Calculated properties

ZrBiF₇ (space group P2₁, no. 4)
functional: DFT-r2SCAN
volume: 16 Å³/atom

wurtzite beryllium oxide (space group P6₃mc, no. 186)
functional: r2SCAN+rVV10
volume: 7 Å³/atom
experiment: volume = 6.90 Å³/atom (diffraction)

SmPdAg2 (space group P4/mmm)
functional: DFT-r2SCAN
volume: 20 Å³/atom

Ge₃As₂ (space group C2/m, no. 12)
functional: DFT-r2SCAN
volume: 25 Å³/atom

ErNi2As2 (space group I4/mmm)
functional: DFT-r2SCAN
volume: 16 Å³/atom

CuKrBr (space group P4/nmm, no. 129)
functional: r2SCAN+D4
volume: 29 Å³/atom

Bi₂In₂Sr (space group P6₃/mmc, no. 194)
functional: r2SCAN+rVV10
volume: 36 Å³/atom

Hf₂N₂Po (space group Immm, no. 71)
functional: r2SCAN+rVV10
volume: 20 Å³/atom

Li2TiCl6 (space group P-31m)
functional: r2SCAN+rVV10
volume: 21 Å³/atom

chromium(II) chloride (space group C2/m, no. 12)
functional: r2SCAN+rVV10
volume: 22 Å³/atom
experiment: CrCl2 (Pnnm): volume = 22.88 Å³/atom (diffraction)

SmRh2Si2 (space group I4/mmm)
functional: DFT-r2SCAN
volume: 17 Å³/atom

La3SnS (space group Pm-3m)
functional: r2SCAN+rVV10
volume: 32 Å³/atom